| Formula | Space group | System | Theory | Remark | Theoretical electronic band gap [eV] | measured |
|---|---|---|---|---|---|---|
| ScInAl2N4 | P-4m2 | +2.4% biaxial strain in the (001) plane | PBEsol | - | 1.94 | - |
| AlSb (aluminum antimonide) | - | - | DD-PBE0 | - | 1.69 | band gap 1.63 eV (300 K) |
| BaScCuS3 | Cmcm | - | HSE06 | - | 1.77 | band gap 2.06 eV (powder, diffuse reflection spectroscopy) |
| TaGe2 (tantalum germanide) | P4/nmm | - | PBEsol | - | 0.00 | TaGe2 (phase not stated): band gap 0 eV (metallic, no gap) |
| Rb2InBiI6 (rubidium indium bismuth iodide) | R3 | external pressure of 2 GPa | DSH | - | 1.35 | - |
| ZrPbO4 (zirconium lead oxide) | Cmmm | in the ZrSnO4 lattice | HSE06 | - | 3.09 | - |
| SiRu2O6 | P-31m | - | HSEsol | - | 0.00 | - |
| GeSbSe3 | R3m | - | HSE06 | - | 0.00 | - |
| intermetallic Pt5In | P-62m | ε_biax = -0.8% in the (0001) plane | HSE06 | - | 0.00 | - |
| ordered Sn0.5Ge0.5Se2 | C2/m | ε_biax = +0.75% in the (100) plane | HSE06+D3(BJ) | - | 0.85 | - |
| orthorhombic LaTaO4 | - | - | MS2 | - | 3.66 | - |
| ScCuSe2 | C2/m | - | MS1 | - | 1.00 | - |
| Pb2Cd2S3Te | Cm | +0.8% uniaxial strain along [010] | PBE0 | doubtful: the step to a band edge, which was taken from another method's bands, may not hold here | 2.04 | - |
| B2AsSb | R3m | ε_biax = +1.6% in the (0001) plane | r2SCAN | - | 0.91 | - |
| RbZnSb (rubidium zinc antimonide) | P-6m2 | - | Hartree-Fock | - | 5.90 | - |
| NaNbO3 (sodium niobium oxide) | R3m | - | HSE06 | - | 3.79 | NaNbO3 (Pbcm): band gap 3.78 eV (295 K, spectroscopic ellipsometry) |
| Na2SrSnBr6 (sodium strontium tin bromide) | R3 | - | vdW-DF | - | 3.41 | - |
| WMo3S6Te2 | P3m1 | (0001)-plane biaxial strain: +2.4%, cell clamped out of plane | HSE06 | - | 0.48 | - |
| intermetallic MoCu | Pmmn | in the TaCu lattice | HSE06 | - | 0.00 | - |
| CsAuZnTeSe | C2/m | - | r2SCAN | - | 2.08 | - |
| intermetallic PdNi2Ga | P4/mmm | - | HISS | doubtful: the cell isn't fully relaxed | 0.00 | - |
| AgAuTe2 | P3m1 | - | HSE06 | - | 0.00 | - |
| YRe2Ga2C (yttrium rhenium gallium carbide) | P4/mmm | - | HISS | - | 0.00 | - |
| GeZr4S3Se7 | P3m1 | - | HSE06+D3(BJ) | - | 0.29 | - |